[r²SCAN+rVV10] K2SbOF5 (space group P3_1): calculated band gap Eg = 3.74 eV
[r²SCANh] Sr5Ir2O9 (space group P321): calculated band gap Eg = 1.19 eV
[HSE] InGa3Se5 (space group P1): calculated band gap Eg = 2.64 eV
[HSE] CsHfVO5 (space group Pna21): calculated band gap Eg = 4.40 eV
[HSE06 with spin-orbit coupling] Bi4MgS7 (space group Cm): calculated band gap Eg = 0.79 eV
[HSE06 with spin-orbit coupling] Cu2In2Se3S (space group C2): calculated band gap Eg = 0.82 eV [expt.: CuInSe1.5S0.5 (alloy, I-42d): band gap = 1.1 eV (film, 295 K, optical transmission)]
[HSE] SrBe4O5 (space group Cmm2): calculated band gap Eg = 4.99 eV
[HSE] ZnWO4 (zinc tungstate) (space group P2/c): calculated band gap Eg = 4.41 eV
[TASK] HfTaN3 (space group Pnma): calculated band gap Eg = 0.00 eV
[r²SCAN+rVV10] Cs2Hg (space group P-3m1): calculated band gap Eg = 0.00 eV
[GW (G₀W₀@r²SCAN)] Zn8P2SeS3Br2 (space group P-4), start: r²SCAN: calculated band gap Eg = 3.06 eV
[HSE] Ba3Sr9Bi4I4Br8 (space group P4/mmm): calculated band gap Eg = 1.53 eV